Computed values

formula, symmetry, case, expt., functional, remark, calculated band gap [eV]
copper monofluoride, P6_3mc, -, -, GLLB-SC, -, 0.87
MgO6ReSr2, Fm-3m, -, -, HSEsol, -, 0.00
ordered CuAl0.5Ga0.5O2, P-3m1, "(10-10) biaxial strain, ε_∥ = -2.4%, ε_⊥ = 0", "unstrained CuAl0.5Ga0.5O2 (alloy, R-3m): band gap 2.84 eV (optical absorption)", DFT-PBE, -, 1.48
CdKSb, P4/nmm, "uniaxially strained by +1.5% along [110], zero transverse strain", -, AM05, -, 0.00
MoSeTe, P-6m2, "(0001) biaxial strain, ε_∥ = -3%, ε_⊥ = 0", -, DFT (LDA), -, 0.15
ordered NbWS0.5Se3.5, Pm, +2% biaxial strain parallel to (001), -, PBE+D3(BJ), -, 0.00
BC3CoSc3, Cm, -, -, revTPSS, -, 0.00
CGeO6Pb, P2, -, -, DFT-PBE, doubtful, 0.98
Fe2NiPt, Cmmm, uniaxially strained by -3% along [001], -, DFT (LDA), -, 0.00
monoclinic zirconium(IV) oxide, -, -1.5% biaxial strain parallel to (001), unstrained ZrO2 (P21/c): band gap 5.5 eV, DFT-PBE, -, 3.77
KLaHfTiO6, F-43m, -, -, DFT-HSE06, -, 3.89
ordered Si0.5Ge0.25Sn0.25, P3m1, "uniaxially strained by +1.6% along [11-20], zero transverse strain", -, DFT-r2SCAN, -, 0.00